Calculations on zircon-type LuPO4 (I41/amd) with r²SCAN yield a formation enthalpy of -3.26 eV atom⁻¹. Measurements on LuPO4 (I41/amd) find a formation enthalpy of -1956 kJ/mol (powder, 298.15 K, oxide-melt solution calorimetry).
With r²SCAN, we obtain for Fe4SrO7 (P-31c) a magnetization M of 0.00 μB/atom.
With vdW-DF-cx, we obtain for Ta3SeS8 (P21/m) an E_compound − E_competing phases of 33 meV/atom and a DOS(E_F) of 0.24 per eV per atom.
With r²SCAN+U, we obtain for Na4CuO3 (Immm) a formation enthalpy of -1.24 eV atom⁻¹.